Within GGA-PBE, the TaNiAl2 (100) surface [I-4m2] (slab thickness = 5.6 Å) is found to have an electron work function of 4.45 eV.
CaHfSi2 [Amm2] was studied in MACE-MPA-0 (machine-learned potential), where its heat of formation equals -0.48 eV/atom.
As measured, Cu (Fm-3m) has a mean surface energy of 1.67 J/m² (solid-vapour, used for boundary data at 1065 C). the hcp copper (0001) surface [P63/mmc] (slab thickness = 10.3 Å) was studied in GGA-PBE (remark: doubtful: it includes the strain energy of another functional's geometry), where its specific surface energy equals 1.32 J/m².
Within r²SCAN, the (11-20) surface of TiTaNbC3 [P3m1] (9.3 Å film) is found to have an electron work function of 3.83 eV.
As measured, PbSnO3 (Fd-3m) has a volume of 15.39 Å³/atom (diffraction). PbSnO3 [R3c] was studied in GGA-PBEsol, where its average volume per atom equals 13.6 A^3/atom.
the GeSi3 (11-20) surface [P3m1] (H-terminated 7.7 Å slab) was studied in DFT-LDA, where its distance between the slab's top and bottom atomic planes, not counting H equals 5.800 angstrom and its minimum interatomic distance excluding H atoms equals 2.332 angstrom.
the Zn3O2S (100) surface [Imm2] (slab thickness = 5.2 Å) was studied in HSE06@PBE, where its theoretical bandgap equals 3.30 eV.
Within PBE0, a Sc_Mo center (next to 6 Se) in Mo2SSe3 [P3m1] (on 1 of 8 sublattice sites) is found to have a theoretical maximum gap around the Fermi energy of 0.380 eV, a theoretical gap between the highest occupied and lowest unoccupied levels of 0.000 eV and a maximum site-projected spin moment of 0.290 Bohr magnetons.
Within r²SCAN, InAl2As3 [I-4m2] is found to have a theoretical bandgap of 1.60 eV.
A sheet of Ge2Sc2Se5 [P-3m1] (1 layer thick) was studied in r2SCAN+rVV10, where its CBM depth below vacuum equals 4.91 eV.
In9AlGa2N12 [P31m] was studied in PET-OMat-S (machine-learned potential), where its heat of formation equals -0.12 eV/atom.
Within HSE06@PBE, Ge4SSe2Te [Pm] is found to have a theoretical maximum gap around the Fermi energy of 1.046 eV and a theoretical gap between the highest occupied and lowest unoccupied levels of 1.046 eV.
Within PET-OMat-S (machine-learned potential), a neutral Al_Ga center in In2GaAlN4 [Pm] (32-atom supercell, referenced to the pure elements) is found to have a formation energy E_f of -1.87 eV.
the YSc5N6 (010) surface [Cmmm] (slab thickness = 20.4 Å) was studied in GGA-PBEsol, where its density of states N(E) averaged over approximately EF ± 0.2 eV equals 0.022 states/eV per atom.
Within GGA-PBE, the TiCuAl3 (11-20) surface [P3m1] (slab thickness = 6.2 Å) (remark: doubtful: it includes the strain energy of another functional's geometry) is found to have a specific surface energy of 1.28 J/m².
The (100) facet of osmium disulfide (OsS2) [Pnnm] (slab thickness = 13.5 Å) was studied in GGA-PBE, where its electron work function equals 4.84 eV.
Within PET-MAD-S 1.6 (machine-learned potential), the LiAg3 (10-10) surface [P63/mmc] (slab thickness = 9.8 Å) is found to have a specific surface energy of 0.86 J/m².
Experimentally, AlAs (F-43m) has a band gap of 2.16 eV (approximate). Within HSE06@PBE, wurtzite aluminum arsenide is found to have a theoretical bandgap of 2.40 eV.
A neutral Te_Cd center in CdZnTe2 [P-4m2] (32-atom supercell, referenced to the pure elements) was studied in SevenNet-0 (machine-learned potential), where its formation energy E_f equals 1.41 eV.
Within GGA-PBE, the Ga5P4As (11-20) surface [R3m] (slab thickness = 7.9 Å) is found to have a CBM depth below vacuum of 4.04 eV.
Mg3CdH2F6 [C2/m] was studied in SevenNet-0 (machine-learned potential), where its shear modulus (VRH average) equals 22.39 GPa, its Hill Young's modulus EH equals 54.62 GPa, its highest phonon frequency at q = 0 for the cell used in the calculation equals 1379 1/cm, its Poisson's ratio (Voigt–Reuss–Hill average) equals 0.220, its longitudinal wave speed cL in a polycrystal equals 4.441 km/s and its S-wave velocity of the polycrystalline material equals 2.662 km/s.
Within GGA-PBEsol, the (100) surface of WSnO4 [Cmmm] (6.8 Å film) is found to have a density of states N(E) averaged over approximately EF ± 0.2 eV of 0.234 states/eV per atom.
CoRuNi3Si10 [Imm2] was studied in r²SCAN, where its average volume per atom equals 13.2 A^3/atom.
Within PET-OMAD-S+D3(BJ) (machine-learned potential), ZrSeS2 [Pm] is found to have a heat of formation of -1.31 eV/atom.